C14H4F6N4 in No. 2 / HSE06+D3(BJ) / cell volume per atom 11 Å^3/atom [observed: volume 11.05 Å³/atom (100 K, diffraction)]
C1 Li1 N1 O1 in No. 160 / DFT (r2SCAN) / cell volume per atom 11 Å^3/atom